First-principles data

Compound	Space group	System	Functional	Remark	Result	observed
cubic Ca2ScRuO6	Fm-3m	-	HSEsol	not the ground state	calculated VBM–CBM gap 1.6 eV	-
LiCa2AgI6	R3	-	r2SCAN+D4	-	atomic volume 36 Å3/atom	-
tetragonal K2HgSnSe4	I-42m	under 1 GPa pressure	PET-OMAD-S (machine-learned potential)	-	atomic volume 27 Å3/atom	K2HgSnSe4 (I-42m) at ambient pressure: volume 28.27 Å³/atom (diffraction)
hexagonal Ag5In	P-62m	-	HSE06 hybrid DFT	-	ΔHf -0.1 eV atom⁻¹	-
orthorhombic RuAu5	Cmmm	-	HSE06 hybrid DFT	doubtful: the cell isn't fully relaxed	ΔHf 0.2 eV atom⁻¹	-
titanite-type CaGe2O5	C2/c	-	HSE06 hybrid DFT	-	atomic volume 11 Å3/atom	CaGe2O5 (P1): volume 11.28 Å³/atom (diffraction)
cubic Fe3IrN	Pm-3m	-	PET-OMat-S (machine-learned potential)	-	maximum zone-centre vibrational frequency of the computational cell 526.2 1/cm	-
rhombohedral CdZrN2	R-3m	-	r2SCAN+SOC	-	conduction-band effective mass 0.82 m0	-
ferruccite (NaBF4)	Cmcm	-	HSE06 hybrid DFT	-	distance from F to its farthest first-shell neighbor 1.399 Å	-
trigonal TaNb3Mo2C3	P3m1	-	rVV10	-	average DOS within approximately ±0.2 eV of the Fermi level 0.403 states/eV per atom	-
tetragonal BaCuSeF	P4/nmm	-	HSE06 hybrid DFT	-	calculated lowest direct band-gap energy E_dir 2.633 eV	band gap 3.0 eV (P4/nmm, 298 K, bulk, undoped)
CdHg4SeTe4	R3m	+4.5% biaxial strain in the (11-20) plane	GGA-PBEsol	without LO-TO splitting	maximum zone-center phonon frequency (no LO-TO splitting) 158 1/cm	-
ZrCoNiSi2	I-4m2	-	HSE06 hybrid DFT	-	bulk modulus 173 GPa	-
Hf3Ru2Co	P4/mmm	-	r2SCAN meta-GGA	-	atomic volume 16 Å3/atom	-
trigonal Mo3TiC2Ge2	P3m1	-	PET-OMat-S (machine-learned potential)	-	bulk modulus 200 GPa	-
MnCu4In	F-43m	-	LDA+SOC	-	calculated VBM–CBM gap 0.0 eV	-